| Formula | Symmetry | Case | Functional | Remark | Result | measured |
|---|---|---|---|---|---|---|
| ordered MgGe0.5Si0.5O3 | R3 | point defect V(O)^× (site 1 of 2), 40-atom cell | PBEsol | - | calculated maximum gap around the Fermi energy 2.911 eV; calculated electronic gap between occupied and empty levels 2.911 eV | - |
| HfSnS2Se2 | Cm | - | PBEsol | - | calculated electronic gap between occupied and empty levels 0.000 eV | - |
| InScYN3 | P3m1 | - | HSE06 | - | calculated maximum gap around the Fermi energy 2.236 eV; calculated electronic gap between occupied and empty levels 2.236 eV | - |
| In2CS | R3m | (11-20)-oriented surface, 3.8 Å film | LDA | - | E_vac − E_CBM 4.42 eV | - |
| Sc3GaInN5 | Fmm2 | - | PET-OMat-S+D3(BJ) (machine-learned potential) | - | V/N 11.3 Å³/atom | - |
| Bh CoPt | P-6m2 | (11-20) surface, 6.7 Å film | PBEsol | - | net spin moment 1.16 μ_B/atom | - |
| hcp cadmium | P63/mmc | (0001)-oriented surface, 5.6 Å film | PBEsol | - | specific surface energy 0.38 J/m2 | Cd (phase not stated): mean surface energy 0.67 J/m² (573 K) |
| ordered Hf0.5Zr0.5Br3Cl | P1 | - | MACE-MPA-0+D3(BJ) (machine-learned potential) | - | V/N 31.1 Å³/atom | - |
| PbBr2 | Cmce | sheet, 4 layers | r²SCAN | - | VBM depth below vacuum 7.16 eV | - |
| PtSrSi | P213 | (001)-oriented surface, 12.9 Å film | PBEsol | - | density of states within about 0.2 eV of the Fermi energy 0.450 states/eV per atom | - |
| ordered BiSbSe1.5Te1.5 | Cm | - | PBEsol+D3(BJ) | - | calculated VBM–CBM gap 0.22 eV | - |
| wurtzite gallium phosphide | - | - | PBE0@PBE | - | calculated VBM–CBM gap 2.83 eV | GaP (P63mc): band gap 2.19 eV (nanostructure, film, 10 K, photoluminescence excitation) |
| zinc-blende InP | F-43m | (110) surface, 10.3 Å film | LDA | - | VBM depth below vacuum 5.33 eV | ionisation energy 5.69 eV ((110) face, photoelectric threshold) |
| CdSn3O4 | Amm2 | sheet, 2 layers | PBE+D3(BJ) | - | average nearest-neighbor distance ⟨dNN⟩ 2.197 Å; thickness between the outermost atoms 6.996 Å; average spacing between neighboring layers 4.628 Å | - |
| AlInScN3 | P3m1 | (11-20)-oriented surface, 6.2 Å film | revPBE | - | calculated smallest valence-to-conduction band gap at the same k-point 0.391 eV | - |
| fluorite-type cobalt disilicide | Fm-3m | - | PBEsol | - | density of states within about 0.2 eV of the Fermi energy 0.336 states/eV per atom; average Fermi velocity 7.626 10⁵ m/s | - |
| tolbachite (copper(II) chloride) | C2/m | sheet, 3 layers | PBE+D4 | - | VBM depth below vacuum 6.99 eV | - |
| LuLaTe6 | Amm2 | - | PBE+D3(BJ) | - | unit-cell parameter a 4.308 Å; b lattice parameter 4.305 Å; c 25.52 Å; ρ 7.576 g/cm3; average nearest-neighbor distance ⟨dNN⟩ 3.102 Å; average spacing between neighboring layers 12.76 Å | - |
| BiAl3AsSb | P3m1 | (11-20)-oriented surface, 4.3 Å film | PET-OMat-S (machine-learned potential) | - | specific surface energy 0.39 J/m2 | - |
| SnSi5 | P3m1 | (11-20)-oriented surface, 6.0 Å film, hydrogen-capped | HSE06 | - | E_vac − E_CBM 3.12 eV | - |
| MnS (manganese(II) sulfide) | R-3m | point defect N(S), 1 in 14 | PBEsol | doubtful | net spin magnetic moment per cell 0.003 Bohr magnetons; maximum site-projected spin moment 3.929 Bohr magnetons | - |
| PtRb2S2 | Immm | point defect Au(Pt), 14.3% Au | PBE | - | unit-cell parameter a 3.713 Å; b lattice parameter 7.396 Å; c 10.01 Å; average nearest-neighbor distance at the 4-coordinate dopant site 2.531 Å; atomic volume change ΔΩ/Ω0 0.998 % | - |
| Mg2VBr6 | P-31m | Zn substituting for Mg, 1 in 6 | r²SCAN | - | calculated maximum gap around the Fermi energy 1.838 eV; calculated electronic gap between occupied and empty levels 1.838 eV | - |
| VAlSe2Te2 | Pm | - | vdW-DF-C09 | - | density of states within about 0.2 eV of the Fermi energy 0.515 states/eV per atom; spin polarisation in the vicinity of the Fermi level 35.47 %; maximum site-projected spin moment 1.223 Bohr magnetons | - |
| Si2N2O (disilicon dinitride oxide) | Cmc21 | (010)-oriented surface, 11.1 Å film | HSE06@PBE | - | VBM depth below vacuum 7.48 eV | - |
| diamond cubic tin | - | (110)-oriented surface, 4.7 Å film, hydrogen-capped | LDA | - | VBM depth below vacuum 5.11 eV | - |
| ordered Zr0.25Ti0.75O2 | Cm | point defect V(Ti)^× (site 2 of 3), 36-atom cell, from the pure elements | SevenNet-0 (machine-learned potential) | - | formation energy 12.96 eV | - |
| Al3Pt2 | P-3m1 | - | PBE | - | unit-cell parameter a 4.235 Å; c 5.243 Å | a = 4.209 Å (hexagonal) |
| thortveitite-type scandium disilicate | - | (110)-oriented surface, 15.2 Å film | PET-OMat-S+D3(BJ) (machine-learned potential) | - | specific surface energy 1.11 J/m2 | - |
| Al4CuTi | P4/nmm | (100)-oriented surface, 8.1 Å film | LDA | - | density of states within about 0.2 eV of the Fermi energy 0.532 states/eV per atom | - |
| CrB-type YGe | Cmcm | (010) surface, 5.4 Å film | PBE | - | specific surface energy 0.99 J/m2 | - |
| BiLaO2I2 | P4mm | sheet, 1 layer | HSE06@PBE | doubtful | VBM depth below vacuum 6.96 eV | - |